Computed values

At the HSE06 level, Nb6RhGa (Pm-3) (remark: without LO-TO splitting) shows a highest phonon wavenumber at q = 0 (without LO–TO splitting) of 273 cm⁻¹.
According to PET-OMat-S+D3(BJ) (machine-learned potential), AgPbAlTe3 (Cm) (on the lattice of AgCdAlTe3) (remark: without LO-TO splitting) has a highest phonon wavenumber at q = 0 (without LO–TO splitting) of 362 cm⁻¹.
According to PBEsol, lanthanum zinc silicide (LaZnSi) (Imma) (remark: without LO-TO splitting) has a highest phonon wavenumber at q = 0 (without LO–TO splitting) of 388 cm⁻¹.
According to PBEsol, RbCdAsBr₃Cl₃ (P1) (in the RbCdSbBr₃Cl₃ lattice) (remark: without LO-TO splitting) has a highest phonon wavenumber at q = 0 (without LO–TO splitting) of 226 cm⁻¹.
At the MACE-MPA-0 (machine-learned potential) level, AgTl₂AsS₂ (I4̄m2) (at a pressure of 1 GPa) (remark: without LO-TO splitting) shows a highest phonon wavenumber at q = 0 (without LO–TO splitting) of 217 cm⁻¹.
At the PET-OMat-S (machine-learned potential) level, Hg₂GeSiAs₄ (I4̄) (remark: without LO-TO splitting) shows a highest phonon wavenumber at q = 0 (without LO–TO splitting) of 345 cm⁻¹.
At the MACE-MPA-0 (machine-learned potential) level, the Ba-Pt-Cu compound BaPt₃Cu₂ (P6/mmm) (remark: without LO-TO splitting) shows a highest phonon wavenumber at q = 0 (without LO–TO splitting) of 207 cm⁻¹.
At the HISS level, CdCaTe2 (P4/mmm) (remark: without LO-TO splitting) shows a highest phonon wavenumber at q = 0 (without LO–TO splitting) of 190 cm⁻¹.
At the rigid-ion Morse (force field) level, CaO (quicklime) (ε_[110] = +1.5%, uniaxial) (remark: without LO-TO splitting) shows a highest phonon wavenumber at q = 0 (without LO–TO splitting) of 396 cm⁻¹. Experimentally, unstrained CaO (Fm-3m) has a highest zone-centre phonon of 311 cm⁻¹.
According to PBEsol, Sr3Al2As3P (C2) (remark: without LO-TO splitting) has a highest phonon wavenumber at q = 0 (without LO–TO splitting) of 387 cm⁻¹.
According to r²SCAN, KZn₂BO₃Cl₂ (R32) ((0001)-plane biaxial strain: +0.75%) (remark: without LO-TO splitting) has a highest phonon wavenumber at q = 0 (without LO–TO splitting) of 1256 cm⁻¹.
At the PET-OMat-S (machine-learned potential) level, the Nb-Pt-Au compound Nb₂PtAu (I4/mmm) (remark: without LO-TO splitting) shows a highest phonon wavenumber at q = 0 (without LO–TO splitting) of 205 cm⁻¹.
According to PBEsol, lead tin zinc telluride (Pb₂SnZnTe₄) (Pm) (remark: without LO-TO splitting) has a highest phonon wavenumber at q = 0 (without LO–TO splitting) of 194 cm⁻¹.
At the PET-OMat-S (machine-learned potential) level, AgCuZnTiSe₄ (I4̄) (remark: without LO-TO splitting) shows a highest phonon wavenumber at q = 0 (without LO–TO splitting) of 304 cm⁻¹.
At the HSE06 level, Ag₂ZnSiS₄ (Pc) (ε_[001] = -3%, uniaxial) (remark: without LO-TO splitting) shows a highest phonon wavenumber at q = 0 (without LO–TO splitting) of 533 cm⁻¹.
According to PBEsol, ordered Mg₀.₅Zn₀.₅O (R3m) (ε_[112̄0] = -3%, uniaxial) (remark: without LO-TO splitting) has a highest phonon wavenumber at q = 0 (without LO–TO splitting) of 550 cm⁻¹.
At the PET-OMat-S (machine-learned potential) level, the Ta-Cr compound Ta₅Cr (C2/m) (ε_[001] = -2%, uniaxial) (remark: without LO-TO splitting) shows a highest phonon wavenumber at q = 0 (without LO–TO splitting) of 220 cm⁻¹.
According to PBEsol, ordered Hf₀.₅Zr₀.₅B₂ (P6/mmm) (remark: without LO-TO splitting) has a highest phonon wavenumber at q = 0 (without LO–TO splitting) of 812 cm⁻¹.
At the PET-MAD-S 1.6 (machine-learned potential) level, ordered Sn₀.₂₅Ge₀.₃₇₅Si₀.₃₇₅ (Cmm2) (remark: without LO-TO splitting) shows a highest phonon wavenumber at q = 0 (without LO–TO splitting) of 430 cm⁻¹.
At the PBEsol level, LiSb₃O₄Br₂ (Amm2) (in the LiSb₃O₄Cl₂ lattice) (remark: without LO-TO splitting) shows a highest phonon wavenumber at q = 0 (without LO–TO splitting) of 557 cm⁻¹.
At the PBEsol level, calcium indium oxide (Ca₃In₂O₆) (I4/mmm) (at a pressure of 6 GPa) (remark: without LO-TO splitting) shows a highest phonon wavenumber at q = 0 (without LO–TO splitting) of 719 cm⁻¹.
At the PBEsol level, lutetium indium niobium oxide (LuInNb₂O₈) (Cm) (remark: without LO-TO splitting) shows a highest phonon wavenumber at q = 0 (without LO–TO splitting) of 866 cm⁻¹.
According to PBEsol, CsRbLi₂Sn₂S₄ (Cm) (remark: without LO-TO splitting) has a highest phonon wavenumber at q = 0 (without LO–TO splitting) of 441 cm⁻¹.
At the Tersoff (force field) level, cubic gallium(III) nitride (at a pressure of 12 GPa) (remark: without LO-TO splitting) shows a highest phonon wavenumber at q = 0 (without LO–TO splitting) of 848 cm⁻¹. As measured, GaN (F-43m) at ambient pressure has a highest zone-centre phonon of 552 cm⁻¹.
At the r²SCAN level, RbTlGeCl₅Br (Imm2) (remark: without LO-TO splitting) shows a highest phonon wavenumber at q = 0 (without LO–TO splitting) of 304 cm⁻¹.
According to r²SCAN+D3(BJ), Sn₃PtS₆Se₂ (P3m1) (+2.4% strain along the [112̄0] axis, no transverse cell relaxation) (remark: without LO-TO splitting) has a highest phonon wavenumber at q = 0 (without LO–TO splitting) of 351 cm⁻¹.
According to rVV10, SnGe₅P₆ (Cm) (remark: without LO-TO splitting) has a highest phonon wavenumber at q = 0 (without LO–TO splitting) of 345 cm⁻¹.
At the r²SCAN level, the Hf-Ti-Pt compound Hf₂TiPt₉ (P3̄m1) ((0001)-plane biaxial strain: -2.25%) (remark: without LO-TO splitting) shows a highest phonon wavenumber at q = 0 (without LO–TO splitting) of 208 cm⁻¹.
At the HSE06 level, the V-Al compound V₃Al (P4/mmm) (remark: without LO-TO splitting) shows a highest phonon wavenumber at q = 0 (without LO–TO splitting) of 334 cm⁻¹.
At the r²SCAN level, lithium strontium phosphide (LiSrP) (P6̄m2) ((112̄0)-plane biaxial strain: -2.4%) (remark: without LO-TO splitting) shows a highest phonon wavenumber at q = 0 (without LO–TO splitting) of 456 cm⁻¹.
According to r²SCAN, the Mg-Mn-Co compound MgMnCo₂ (P4/mmm) (remark: without LO-TO splitting) has a highest phonon wavenumber at q = 0 (without LO–TO splitting) of 293 cm⁻¹.
According to AM05, lanthanum palladium phosphide (LaPdP) (F4̄3m) (remark: without LO-TO splitting) has a highest phonon wavenumber at q = 0 (without LO–TO splitting) of 196 cm⁻¹.